First-principles data

compound & symmetry & system & theory & remark & result & measured \\
\hline
WMo2N3 & P-6m2 & +2% biaxial strain in the (11-20) plane & rSCAN & - & density of states within about 0.4 eV of the Fermi level 0.483 states/eV per atom & - \\
TaMoC$_2$ & P4/mmm, tetragonal & - & PBEsol & - & volume 11 Å³/atom & - \\
Ta$_2$W$_3$C$_2$N$_3$ & Pm, monoclinic & - & WC & - & density of states within about 0.2 eV of the Fermi level 0.192 states/eV per atom & - \\
VNbCN & R3m, rhombohedral & - & r²SCAN & - & volume 10 Å³/atom & - \\
ordered AlAs$_{0.875}$Sb$_{0.125}$ & Pm, monoclinic & uniaxial strain ε = -1.2% along [010] & PBEsol & - & calculated band gap 1.1 eV & - \\
CuO & P4$_2$/mmc, tetragonal & - & WC & - & volume 11 Å³/atom & CuO (C2/c): volume 9.85 Å³/atom (diffraction) \\
Li$_2$TaSbO$_6$ & P4/m, tetragonal & pressure: 3 GPa & PBE & - & volume 11 Å³/atom & - \\
wurtzite InN & P6$_3$mc, hexagonal & - & LAK & - & volume 16 Å³/atom & volume 15.39 Å³/atom (diffraction) \\
wurtzite GaN & - & wurtzite input cell & PBE+D3(BJ) & - & volume 12 Å³/atom & volume 11.52 Å³/atom (diffraction) \\
Hg$_6$Se$_5$Te & R3, rhombohedral & - & LDA & - & formation energy -0.2 eV/atom & - \\
ordered Hg$_{0.2}$Cd$_{0.8}$S$_{0.6}$Se$_{0.4}$ & R3m, rhombohedral & - & MACE-MPA-0 (machine-learned potential) & - & lowest optical phonon at the zone centre (negative if imaginary) 19.87 cm⁻¹ & - \\
Cd$_3$B$_2$Sn$_3$C$_2$ & P$\bar{6}$m2, hexagonal & under biaxial strain of +0.8% in the (0001) plane & LDA & doubtful & density of states within about 0.2 eV of the Fermi level 0.242 states/eV per atom & - \\
zincblende BeSe & F$\bar{4}$3m, cubic & - & MS2 & - & volume 17 Å³/atom & - \\
NbWTe4 & - & sheet & r²SCAN & - & work function 5.0 eV & - \\
KBiHf2O6 & P4/mmm & - & PBEsol & doubtful & hole mass (harmonic mean over directions) 1.712 m_e & - \\
CaCO$_3$ & P321, trigonal & - & r²SCAN & - & density 2.678 g/cm³; mean distance to the nearest neighbour 1.506 Å; lattice constant a 4.994 Å; lattice constant c 8.619 Å; shortest distance from Ca to another atom 2.358 Å & CaCO3 (calcite, R-3c): density 2.717 g/cm³ (single crystal, 298 K) \\
WNbCN & P4/mmm, tetragonal & constrained to the TiNbCN lattice & PBEsol & - & calculated band gap 0.0 eV & - \\
Cs$_2$PtH$_3$F$_3$ & Fmm2, orthorhombic & - & PBEsol & - & volume 19 Å³/atom & - \\
CuPt-ordered InGaP2 & R3m & - & MACE-MPA-0 (machine-learned potential) & - & bulk modulus 70 GPa & - \\
cubic perovskite PbSnO3 & Pm-3m & - & PBE & - & lattice constant a 4.130 Å & - \\
TaNbC2 & C2/m & C2/m order & PET-MAD-S 1.6 (machine-learned potential) & - & shear modulus (Hill average) 134.1 GPa; Young's modulus (Hill average) 338.1 GPa; highest zone-centre vibration of the computed cell 625.2 cm⁻¹; energy relative to the Cm order -1.040 meV/atom & - \\
cubic Na$_3$PS$_4$ & - & - & optB88-vdW & - & volume 21 Å³/atom & Na3PS4 (P-421c): volume 21.44 Å³/atom (300 K, diffraction) \\
GaNbC2 & P63mc & - & MACE-MPA-0 (machine-learned potential) & doubtful: it relaxed to a cell whose proportions differ from the given one's by over 8% & volume 13 Å³/atom & - \\
TcN & Pm$\bar{3}$m, cubic & - & PBE & - & formation energy -0.1 eV/atom & - \\